First-principles data

Calculations on InTlS2 [I4cm, #108] with r2SCAN meta-GGA yield a volume of 26.2 Å³/atom. In the lab, InTlS2 (P63/mmc) shows a volume of 23.43 Å³/atom (diffraction).
Calculations on RbFe3Te3 [P21/m] with r2SCAN meta-GGA yield an energy of formation of -0.32 eV/atom.
Calculations on Nb3C2H [Immm, #71] with r2SCAN meta-GGA yield a volume of 10.9 Å³/atom.
With r²SCAN+rVV10, we obtain for AgBi4Cu3O4S4 [P-42m] an energy of formation of -0.78 eV/atom.
With r2SCAN meta-GGA, we obtain for NiPaC2 [P4/nmm, #129] a mean linear thermal expansion at 300 K in the full quasi-harmonic approximation by r2SCAN of 8.1 10⁻⁶/K and a share of the positive part of the expansion at 300 K that modes with a negative Grüneisen parameter cancel, by r2SCAN of 0.00 %.
Calculations on a (01-14) slab of Hf3C2N [P-3m1, #164] with r2SCAN meta-GGA yield a work function of 3.01 eV.
Calculations on ZnAl2SiN4 [I-4] (temperature: 300, grain: 20) with r2SCAN meta-GGA yield a lattice thermal conductivity along c at 300 K by the Boltzmann equation in r2SCAN of 72.85 W/(m K).
With r2SCAN meta-GGA, we obtain for Cr2C [Pnnm, #58] a width of the hyperbolic range of photon energy of 0.00 eV, a chroma C* of 6, a lightness L* of 78, a redness a* of 4, a yellowness b* of 5 and a share of sunlight that a flat surface absorbs of 43 %.
With r²SCAN+rVV10, we obtain for the (100) surface of SnPo [Fm-3m] a surface energy of 0.34 J/m2.
Calculations on InY3N2 [P6_3/mmc, #194] (spin-orbit: if heavy) with r2SCAN meta-GGA yield a resistivity at 300 K of a square wire 8 nm wide in r2SCAN, with any correction for spin-orbit coupling of 34.6 μΩ cm.
With r2SCAN meta-GGA, we obtain for TiHfZn2N4 [Cc, #9] an energy of formation of -1.07 eV/atom.
Calculations on Al2Lu3B3O12 [Ia-3d, #230] with r2SCAN meta-GGA yield a density of 7.42 g/cm³, an energy above competing phases of 101 meV/atom and a cohesive energy of 6.87 eV/atom.
Calculations on TlBa6Zr6TaO21 [R-3] (temperature: 300) with Boltzmann equation in r²SCAN yield a mean width of the phonons, as a share of their frequency, in r2SCAN at 300 K of 2.7 %.
With r2SCAN meta-GGA, we obtain for NbCuAgCsTe4 [Ama2, #40] a volume of 35.2 Å³/atom.
With r2SCAN meta-GGA, we obtain for IrRuBaB2 [I-4m2, #119] a volume of 18.0 Å³/atom.
Calculations on HfTiO4 [I41/amd] with HSE06 hybrid DFT yield a calculated least direct gap of 5.30 eV.
With r²SCAN+rVV10, we obtain for Sb2Se2S [R-3m, #166] an energy of formation of -0.28 eV/atom.
With HSE06 hybrid DFT, we obtain for Zn2TeS [Cm] a calculated least direct gap of 2.16 eV.
Calculations on Sn3Zn2Te5 [R3m, #160] (temperature: 300) with r²SCAN+rVV10 yield a lattice thermal conductivity in its best direction at 300 K by the Boltzmann equation in r2SCAN of 2.16 W/(m K), a mean lattice thermal conductivity with one isotope of each element at 300 K by the Boltzmann equation in r2SCAN of 1.76 W/(m K), a share of the heat-carrying phonons' scattering that is by four-phonon collisions at 300 K by the Boltzmann equation in r2SCAN of 12.2 %, a free path beyond which half of the heat is carried at 300 K by the Boltzmann equation in r2SCAN of 17.2 nm, a lattice thermal conductivity along a at 300 K by the Boltzmann equation in r2SCAN of 2.16 W/(m K) and a lattice thermal conductivity along b at 300 K by the Boltzmann equation in r2SCAN of 2.16 W/(m K).
Calculations on AgYSe2 [P3m1, #156] with r2SCAN meta-GGA yield a calculated band gap of 2.13 eV.
Calculations on NbYB4 [Pmmm, #47] with r2SCAN meta-GGA yield a density of 5.95 g/cm³, an energy above competing phases of 59 meV/atom, a cohesive energy of 6.62 eV/atom and a states at Fermi level of 0.13 per eV per atom.
Calculations on Cu2Se [P4_32_12, #96] with r²SCAN+rVV10 yield a net moment of 0.00 μB/atom.
Calculations on tetragonal Zn3P2 with r2SCAN meta-GGA yield a density of 4.69 g/cm³, an energy above competing phases of -73 meV/atom and a cohesive energy of 2.51 eV/atom. In experiments on it, the density is 4.54 g/cm³ (300 K, X-ray).
Calculations on AlCaSr2O4F [Fmmm, #69] with r2SCAN meta-GGA yield a lattice thermal conductivity in its best direction at 300 K by the Boltzmann equation in r2SCAN of 2.42 W/(m K).
Calculations on half-Heusler BiRhZr with r2SCAN meta-GGA yield a calculated band gap of 1.14 eV.
With r2SCAN meta-GGA, we obtain for Au5Gd3O12 [C2/c, #15] a volume of 13.4 Å³/atom.
With r2SCAN meta-GGA, we obtain for TiGeAs [P4/nmm, #129] a volume of 16.6 Å³/atom.
Calculations on YCa4O5 [I4/m, #87] with r2SCAN meta-GGA yield a contrast of the reflectance between polarisations at 633 nm of 27 points, a mean ε2 of the transitions between bands from 800 to 2500 nm of 0.5, a mean absorption of a small sphere in water from 700 to 1350 nm of 50.2 μm² per μm³ and a mean absorption of a small sphere in water from 400 to 700 nm of 3.3 μm² per μm³.
Calculations on LiNbMoS4 [P2/m] (temperature: 300) with r²SCAN+rVV10 yield a lattice thermal conductivity along c at 300 K by the Boltzmann equation in r2SCAN of 2.42 W/(m K).
Calculations on GaPdNa6K2 [P4/nmm, #129] with r2SCAN meta-GGA yield a volume of 39.0 Å³/atom.
Calculations on Cd2Ge2AsP3 [Pc] with r2SCAN meta-GGA yield a net moment of 0.00 μB/atom.
Calculations on Hf2Ta2C2AsP [Pm] with r2SCAN meta-GGA yield a net moment of 0.00 μB/atom.